{"formula": "Cs2Sn2STe2", "sg": "C2/m", "xc": "MACE-MPA-0+D3(BJ) (machine-learned potential)", "volume per atom [Å^3/atom]": 39.4}
{"formula": "β-GaTe", "case": "at 8 GPa", "measured": "GaTe (C2/m) at ambient pressure: volume = 29.94 Å³/atom (diffraction)", "xc": "DFT-LDA", "volume per atom [Å^3/atom]": 25.0}
{"formula": "TaLaSr2O6", "sg": "R-3, rhombohedral", "xc": "SevenNet-l3i5 (machine-learned potential)", "volume per atom [Å^3/atom]": 15.6}
{"formula": "Ca2SbPO6", "sg": "Cmcm", "xc": "DFT (PBEsol)", "volume per atom [Å^3/atom]": 15.1}
{"formula": "Co2PtPd", "sg": "P4/mmm", "case": "-1% uniaxial strain along [001]", "xc": "SevenNet-l3i5 (machine-learned potential)", "volume per atom [Å^3/atom]": 13.5}
{"formula": "In2AlP3", "sg": "C2/m", "xc": "DFT (PBEsol)", "volume per atom [Å^3/atom]": 19.1}
{"formula": "BiIn4Ag2SbTe4", "sg": "C222, orthorhombic", "xc": "PET-MAD-S 1.6+D3(BJ) (machine-learned potential)", "volume per atom [Å^3/atom]": 34.2}
{"formula": "Pt2GeSi", "sg": "P4/nmm, tetragonal", "xc": "DFT-LDA", "volume per atom [Å^3/atom]": 14.9}
{"formula": "Zr2V2SSe7", "sg": "P3m1", "xc": "rev-vdW-DF2", "volume per atom [Å^3/atom]": 22.2}
{"formula": "MnSr3N3", "sg": "P6_3/m, hexagonal", "case": "-1% biaxial strain in the (0001) plane", "xc": "r2SCAN meta-GGA", "volume per atom [Å^3/atom]": 18.9}
{"formula": "La2AsN", "sg": "P4/mmm", "case": "+1.2% uniaxial strain along [110]", "xc": "r2SCAN+D3(BJ)", "volume per atom [Å^3/atom]": 24.6}
{"formula": "FeSi5", "sg": "I4/mcm, tetragonal", "case": "-1% biaxial strain in the (001) plane", "xc": "r2SCAN+rVV10", "volume per atom [Å^3/atom]": 12.7}
{"formula": "PbCuSr", "sg": "P6_3/mmc, hexagonal", "xc": "DFT (PBEsol)", "volume per atom [Å^3/atom]": 26.2}
{"formula": "Ga2NP", "sg": "R3m, rhombohedral", "case": "at 8 GPa", "xc": "r2SCAN meta-GGA", "volume per atom [Å^3/atom]": 14.7}
{"formula": "Sn7S2Se2Te3", "sg": "R-3m, rhombohedral", "xc": "MACE-MPA-0 (machine-learned potential)", "volume per atom [Å^3/atom]": 29.0}
{"formula": "HfAlLaO5", "sg": "C2/c, monoclinic", "xc": "r2SCAN meta-GGA", "volume per atom [Å^3/atom]": 13.1}
{"formula": "Pd4RuFe3Sc8", "sg": "I4/mmm, tetragonal", "case": "at 3 GPa", "xc": "r2SCAN meta-GGA", "volume per atom [Å^3/atom]": 16.2}
{"formula": "As2S2Se", "sg": "R3m, rhombohedral", "xc": "rev-vdW-DF2", "volume per atom [Å^3/atom]": 21.2}
{"formula": "Cd3PtGa3Ge2", "sg": "P-62m", "case": "at 3 GPa", "xc": "MS-B86bl", "volume per atom [Å^3/atom]": 18.4}
{"formula": "β-V2Mg2O7", "case": "-0.5% uniaxial strain along [010]", "measured": "unstrained V2Mg2O7 (P-1): volume = 12.13 Å³/atom (diffraction)", "xc": "SevenNet-0 (machine-learned potential)", "volume per atom [Å^3/atom]": 12.6}
{"formula": "NbTiS", "sg": "P4/nmm, tetragonal", "xc": "r2SCAN+D3(BJ)", "volume per atom [Å^3/atom]": 16.3}
{"formula": "La3Cd2Sn4", "sg": "C2/m", "xc": "r2SCAN+rVV10", "volume per atom [Å^3/atom]": 28.7}
{"formula": "Zn4HgTe5", "sg": "R3m, rhombohedral", "case": "-1% uniaxial strain along [0001]", "xc": "Stillinger-Weber (force field)", "volume per atom [Å^3/atom]": 29.3}
{"formula": "NiIr6Ru", "sg": "P4/mmm, tetragonal", "xc": "SOGGA", "volume per atom [Å^3/atom]": 13.5}